{"formula": "Hf3Pb7O20", "sg": "Cmmm, No. 65", "xc": "r2SCAN+rVV10", "formation energy [eV atom⁻¹]": -1.8}
{"formula": "TiNb2S9", "sg": "P21/m", "xc": "r2SCAN+rVV10", "crystallographic density Dx [g/cc]": 3.81, "E_compound − E_competing phases [meV per atom]": 6, "cohesive energy of the solid [eV atom⁻¹]": 4.88}
{"formula": "LiGdHg7Zn7Se8S8", "sg": "Cm", "case": "(11-2) surface", "xc": "r2SCAN+rVV10", "surface energy σ [J/m2]": 0.5}
{"formula": "Y2WO6 (yttrium oxytungstate)", "sg": "P2/c, No. 13", "xc": "r²SCAN", "cell volume per atom [Å³ per atom]": 12, "experiment": "Y2WO6 (P212121): volume = 12.98 Å³/atom (diffraction)"}
{"formula": "Al2GaInHg2S8", "sg": "P-4, No. 81", "xc": "HSE06+D3", "net magnetic moment μ [μB/atom]": 0.0}
{"formula": "Nb6Zr12Hf8ScN27", "sg": "Fm-3m, No. 225", "case": "neutral N vacancy", "xc": "r²SCAN", "vacancy-induced change in total magnetic moment [Bohr magnetons]": 0.00}
{"formula": "V2U2CuRbO12", "sg": "P21/c, No. 14", "xc": "r²SCAN", "cell volume per atom [Å³ per atom]": 19}
{"formula": "Co7Ge2(103)", "sg": "P21/m, No. 11", "xc": "r²SCAN", "workfunction [eV]": 4.8}
{"formula": "CuTa15C8", "sg": "P3m1, No. 156", "case": "spin-restricted", "xc": "r²SCAN", "crystallographic density Dx [g/cc]": 14.54, "cohesive energy of the solid [eV atom⁻¹]": 8.23, "N(EF) [per eV per atom]": 0.235}
{"formula": "Cd4Zn12S15", "sg": "I-43m", "case": "neutral Cd vacancy, Cd-rich", "xc": "r2SCAN+rVV10", "defect formation energy [eV]": 2.6}
{"formula": "CuNi2P2O8(10-2)", "sg": "P21/c, No. 14", "xc": "r2SCAN+U+rVV10", "surface energy σ [J/m2]": 1.2}
{"formula": "ZnHgSbI", "sg": "Pmma, No. 51", "xc": "HSE06+D3", "cell volume per atom [Å³ per atom]": 33}
{"formula": "Ir5Co2Ge", "sg": "Amm2, No. 38", "xc": "r²SCAN", "crystallographic density Dx [g/cc]": 17.64, "E_compound − E_competing phases [meV per atom]": 148, "cohesive energy of the solid [eV atom⁻¹]": 6.06, "N(EF) [per eV per atom]": 0.64}
{"formula": "Cu2ZnSiTe2Se2", "sg": "C2", "xc": "r²SCAN", "cell volume per atom [Å³ per atom]": 24}
{"formula": "AuV3C2", "sg": "P63/mmc, No. 194", "case": "spin-restricted", "xc": "r²SCAN", "calculated band gap [eV]": 0.0}
{"formula": "Na4P2Se6", "sg": "C2/m", "xc": "r2SCAN+rVV10", "formation energy [eV atom⁻¹]": -0.8}
{"formula": "LiAs (lithium monoarsenide)", "sg": "P3221, No. 154", "xc": "r²SCAN", "crystallographic density Dx [g/cc]": 3.74, "E_compound − E_competing phases [meV per atom]": 77, "cohesive energy of the solid [eV atom⁻¹]": 2.72, "N(EF) [per eV per atom]": 0.00, "experiment": "LiAs (monoclinic, P21/c): density = 3.77 g/cm³ (X-ray)"}
{"formula": "Zn2Ni3Tm6", "sg": "I4/mmm, No. 139", "xc": "r²SCAN", "remark": "4f moments left out; the magnetic order is undecided", "maximum local magnetic moment [Bohr magnetons]": 0.09, "net magnetization [T]": 0.02, "absolute value of the spin polarization at EF [%]": 0.00}
{"formula": "TiO2", "sg": "Pbca", "case": "(410) surface", "xc": "r²SCAN", "surface energy σ [J/m2]": 1.2, "experiment": "TiO2 (rutile, P42/mnm): mean surface energy = 2.2 J/m² (calorimetry)"}
{"formula": "Pd2NiTe2", "sg": "P321, No. 150", "xc": "r²SCAN", "bulk modulus K [GPa]": 91}
{"formula": "MnCoPtSn", "sg": "P4/nmm", "xc": "r²SCAN", "calculated band gap [eV]": 0.0}
{"formula": "Ta4Al4NdCa7O24", "sg": "P1, No. 1", "xc": "r2SCAN+U", "cell volume per atom [Å³ per atom]": 11}
{"formula": "Sn2Zr6C", "sg": "P21/c, No. 14", "xc": "r²SCAN", "cell volume per atom [Å³ per atom]": 21}
{"formula": "NaPd7CdTlB2", "sg": "Pmma", "case": "(001) surface, slab: large", "xc": "the study of adsorption in BEEF-vdW (on RPBE's structures)", "BEEF-vdW error estimate for E_ads(H) [eV]": 0.13, "σ(E_ads) of CO from the BEEF-vdW ensemble [eV]": 0.17, "BEEF-vdW ensemble spread of the difference between the H* and CO* binding energies [eV]": 0.17}